Computed values

* Cu3SbS3 (space group R3c): DFT (LDA) (remark: doubtful: it includes the strain energy of another functional's geometry) E_f -0.26 eV per atom [experimental value: Cu3SbS3 (P21/c): formation enthalpy = -189.3 kJ/mol (powder, 298 K, EMF with solid electrolyte)]